DFT results

formula  space group  system  functional  remark  result
Mg4Cd4Se3S5  P-4m2  (001) surface  DFT-r2SCAN  may be polar  surface energy per unit area 1.61 J/m²
ScHf2PtGeSi  Cmcm  -  DFT-r2SCAN  -  volumetric mass density 10.45 g/cm^3; energy relative to the most stable decomposition products 67 meV per atom; cohesive energy 6.11 eV atom⁻¹; D(E<sub>F</sub>) 0.59 per eV per atom
CaLaMgTaO<sub>6</sub>  Pc  (111) facet  DFT-r2SCAN  -  surface energy per unit area 1.42 J/m²
α-Mg<sub>3</sub>N<sub>2</sub>  -  -  r²SCAN, without spin-orbit coupling, over all directions  -  effective mass of electrons 0.22 m_e
Hf<sub>3</sub>GaGe<sub>4</sub>Te  I-4m2  -  r²SCAN+rVV10  -  volumetric mass density 9.95 g/cm^3; energy relative to the most stable decomposition products 21 meV per atom; cohesive energy 5.25 eV atom⁻¹; D(E<sub>F</sub>) 0.27 per eV per atom
NbNi<sub>2</sub>Cu<sub>2</sub>  Cmcm  -  r²SCAN-L  -  ΔH<sub>f</sub> -0.08 eV atom⁻¹
Ca<sub>2</sub>GdO<sub>3</sub>  P-3m1  -  DFT-r2SCAN  -  calculated bandgap 0.00 eV
La<sub>2</sub>NiGeO<sub>6</sub>  R-3  -  DFT-r2SCAN  -  B<sub>0</sub> 178 GPa
Ta<sub>7</sub>PdSe  P4/nmm  -  rev-vdW-DF2  -  ΔH<sub>f</sub> -0.24 eV atom⁻¹
DyRuSiB  P212121  -  DFT-r2SCAN  -  ΔH<sub>f</sub> -0.67 eV atom⁻¹
ordered LiBaMgAlGe<sub>0.5</sub>Si<sub>0.5</sub>N<sub>4</sub>  P-4  -  PBEsol ΔSCF, scaled to measurement  -  estimated lowest 4f→5d absorption energy of Ce³⁺ 1.89 eV
K<sub>2</sub>Na<sub>2</sub>Bi<sub>2</sub>Si<sub>2</sub>O<sub>7</sub>(CO<sub>3</sub>)<sub>2</sub>  C2  -  r²SCAN+rVV10, without spin-orbit coupling, averaged at 300 K, over all directions  -  avg. m<sub>h</sub>* 2.42 m_e